Compound & Space group & System & Functional & Remark & Calculated E$_g$ [eV] & experimental value \\
\hline
Zn$_2$AuNi$_2$Ti & No. 99 & (110)-oriented surface, 4.2 Å slab & r²SCAN+rVV10 & - & 0.00 & - \\
stishovite (SiO$_2$) & No. 136 & (001)-oriented surface, 4.0 Å slab & r2SCAN & - & 2.79 & bulk SiO2 (P42/mnm): optical gap = 8.75 eV (single crystal, 290 K, optical absorption threshold) \\
PbSnTe2 & P4/mmm & (110) surface, 19.4 Å film & HSE06@PBE & - & 0.98 & - \\
Cu$_2$GeTe$_3$ & No. 44 & (100)-oriented surface, 4.3 Å slab & PBEsol & - & 0.45 & - \\
HfMgO$_3$ & No. 140 & - & HSE06@PBE & - & 3.70 & - \\
ordered In$_{0.6}$Al$_{0.2}$Ga$_{0.2}$As(010) surface & No. 8 & 8.4 Å film & PBE0@PBE & - & 2.25 & - \\
Ga2AlP3 & I-4m2 & (100) surface, 3.9 Å film & HSE06@PBE & - & 2.77 & - \\
Mo & - & (111)-oriented surface, 12.8 Å slab & PBE & - & 0.00 & bulk Mo (Im-3m): band gap = 0 eV (a metal, no gap) \\
WSi$_2$ & - & (0001) thin film, ≈9-Å-thick layer & HSE06+D3(BJ)-ATM & - & 0.00 & - \\
Ge3ZnO4 & Cmmm & - & PBE & - & 0.00 & - \\
In2GaAlP4 & Cm & (010) surface, 4.0 Å film & HSE06@PBE & - & 2.70 & bulk Al0.25Ga0.25In0.5P (alloy, F-43m): band gap = 2.25 eV (disordered alloy, at direct-indirect crossover composition) \\
ordered CdSe$_{0.5}$Te$_{0.5}$ & No. 156 & - & optB88-vdW & doubtful: the gap is so narrow that the bands may be crossed or inverted & 0.12 & - \\
1T-NiTe$_2$ & No. 164 & (10-11)-oriented surface, 11.1 Å slab & PBEsol & - & 0.00 & bulk NiTe2 (P-3m1): band gap = 0 eV (a metal, no gap) \\
rhombohedral CsGeI$_3$ & - & - & WC & - & 0.52 & band gap = 1.63 eV \\
beta-Ga2O3 & C2/m & (100) surface, 11.9 Å film & HSE06@PBE & - & 3.95 & bulk Ga2O3 (β, C2/m): optical gap = 4.7 eV (single crystal, (100) face, UV transmission) \\
ordered Zr$_{0.5}$Ti$_{0.5}$N & No. 166 & (10-10)-oriented surface, 5.3 Å slab & RPBE & - & 0.00 & - \\
AlBN$_2$ & No. 156 & (11-20)-oriented surface, 5.7 Å slab & HSE06 & - & 3.50 & - \\
SrCa3Pd4In2 & P1 & - & r2SCAN & - & 0.00 & - \\
PtTe$_2$ & - & (10-10) thin film, ~14 Å thick, outermost Te replaced by S & LDA & - & 0.00 & - \\
Bi$_2$Te$_2$Se & No. 166 & - & HSE06 & - & 0.38 & band gap = 0.3 eV (n-type) \\
MnSbSe$_2$I & No. 12 & - & LDA & - & 0.36 & - \\
VNb$_3$ & No. 51 & - & r2SCAN & - & 0.00 & - \\
rock-salt PbSe & - & (001)-oriented surface, 6.1 Å slab & HSE06@PBE & - & 1.60 & bulk PbSe (cubic, Fm-3m): band gap = 0.28 eV \\
HgZnCd$_3$SeTe$_4$ & No. 21 & - & PBE & doubtful: it relaxed to a cell whose proportions differ from the given one's by over 8% & 0.23 & - \\
CdPbTe$_2$ & No. 186 & - & HSE06 & - & 1.37 & - \\
GeSi$_2$N$_4$ & No. 11 & (010)-oriented surface, 7.4 Å slab & LDA & - & 0.96 & - \\
K$_3$Sb & No. 194 & (0001)-oriented surface, 16.0 Å slab & HSE06@PBE & - & 1.00 & K3Sb (hexagonal, P63/mmc): band gap = 1.1 eV (n-type photocathode) \\
Ge & - & - & HSE06 & - & 0.30 & - \\
WZnSr$_2$O$_6$ & No. 14 & (010)-oriented surface, 8.5 Å slab & PBEsol & - & 2.15 & - \\
TiO$_2$ & - & (110) thin film, ~13 Å thick, outermost O replaced by Se & WC & - & 0.00 & - \\
ordered Sc$_{0.25}$In$_{0.75}$N & No. 221 & - & HSE06 & doubtful: the step to a band edge, which was taken from another method's bands, may not hold here & 0.95 & - \\
PtS$_2$ & No. 164 & two-dimensional crystal, 3 ML & HSEsol & - & 1.02 & PtS2 (1T layered, P-3m1): band gap = 1.03 eV (few layers, film, 3.8 nm, 77 K, STS) \\